Simulation summary

r2SCANh run on Zr7GeO8Se8 (R3) finished: calculated band gap including spin-orbit coupling = 1.38 eV, ρ = 6.04 g/cm3, energy above the convex hull of competing phases = 167 meV per atom
r2SCAN+U run on Mo2O11P2 (Pnma, No. 62) finished: formation enthalpy = -2.13 eV per atom
r²SCAN run on W4Nb (R-3m, No. 166) finished: ρ = 16.93 g/cm3, energy above the convex hull of competing phases = 2 meV per atom, cohesive energy = 7.71 eV per atom, DOS at E_F = 0.37 per eV per atom
r²SCAN run on CuYSb2 (P4/nmm, No. 129) finished: magnetization M = 0.00 μB/atom
r2SCAN+rVV10 run on PbZrO4 (P2/c) finished: magnetization M = 0.00 μB/atom
G0W0 with spin-orbit coupling run on InBiSe3 (Ama2, No. 40) finished: calculated VBM–CBM gap = 1.60 eV [observed: InBiSe3 (alloy, R-3m): band gap = 0.85 eV (film, optical)]
r²SCAN run on Pt8Fe(411) surface (I4/mmm, No. 139) finished: work function φ = 5.39 eV
r2SCAN+U run on SrLaFeSnO6 (Pc) finished: magnetization M = 0.00 μB/atom
HSE06 run on NaLa3GeMo3O16 (P-4, No. 81) finished: magnetization M = 0.00 μB/atom
r²SCAN run on Sr4CdO5 (I4/m), (310) surface finished: surface energy per unit area = 0.61 J m⁻²
r2SCAN+U+rVV10 run on Fe8MgCa4O17 (P1, No. 1) finished: volume = 11.6 Å³/atom
LDA run on Ir2SrGe2 (I4/mmm, No. 139) finished: shear modulus μ = 77 GPa, Young's modulus of elasticity = 191 GPa